Compound	Case	Method	Remark	Result	experimental value
amorphous indium gallium zinc oxide with an atomic ratio of In:Ga:Zn = 2:1:3	Zn atom (bonded to 4 O; 2.44 Å from the defect) at an O vacancy holding one H (charge +1; as H on metal; the missing O was bonded to 2 In and 2 Zn; nearest metals In at 1.9 Å, Zn at 1.9 Å, In at 2.4 Å, Zn at 2.4 Å and Zn at 3.7 Å)	DFT-r2SCAN	not checked against measurements; a learned potential made the glass; without the cell's charged background, about 0.2 eV higher per unit of positive charge; with the core hole its sign may differ	initial-state Zn 1s binding energy relative to the average for zinc in the defect-free film 0.22 eV; initial-state Zn 1s core-level shift (CLS) from the same atom's binding energy in the pristine structure 0.28 eV	-
CsCl-type MgAg	-	DFT-r2SCAN	-	a 3.303 Å	a = 3.302 Å (diffraction)